We ran r2SCAN on the As$_{Sn}$ defect (site 3 of 3) in monoclinic AuCu$_7$Sn$_8$ (P2/m, No. 10) (sublattice concentration 1/16) and found that its substitution energy is 0.25 eV.
We ran r2SCAN+SOC on the Se$_{Te}$ defect in triclinic Hf$_3$Te (P1, No. 1) (sublattice concentration 1/8) (remark: doubtful: it includes the strain energy of another functional's geometry) and found that its substitution energy is -0.81 eV.
When orthorhombic YB$_2$C (Pbam, No. 55) is calculated with r2SCAN+D3(BJ), the volume is 10.6 Å³ per atom.
We ran AM05 on the O$_{N}$ defect (next to 1 Ge and 3 Si) in rhombohedral SnGe$_2$Si$_3$N$_8$ (R-3m, No. 166) (sublattice concentration 1/16) (remark: doubtful: the moment doesn't fit the electron count, so bands are partly filled on this k-mesh) and found that its computed widest gap near the Fermi level is 0.711 eV and its computed gap between filled and empty levels is 0.000 eV.
We ran HSE06 on the Cr$_{Nb}^{0}$ defect in tetragonal CrNbCN (P4/mmm, No. 123) (32-site supercell, all Δμ = 0 relative to the elemental phases) (remark: doubtful: it includes the strain energy of another functional's geometry) and found that its formation energy is 1.26 eV.
Experimentally, ZnAs2 (P21/c) has a volume of 23.29 Å³/atom (diffraction). When monoclinic ZnAs$_2$ (P2$_1$/c, No. 14) is calculated with HSE06, the volume is 23.7 Å³ per atom.
When the (010) surface of IrPdSi2 (P21/m) (7.0 Å film) is calculated with PBEsol, the mean distance to the nearest neighbour is 2.347 Å, the distance between the film's outermost nuclei is 5.160 Å and the shortest distance between two atoms is 2.300 Å.
When the (101) surface of Cr5Al (P4/mmm) (10.9 Å film) is calculated with PBEsol (remark: doubtful), the work function is 3.96 eV.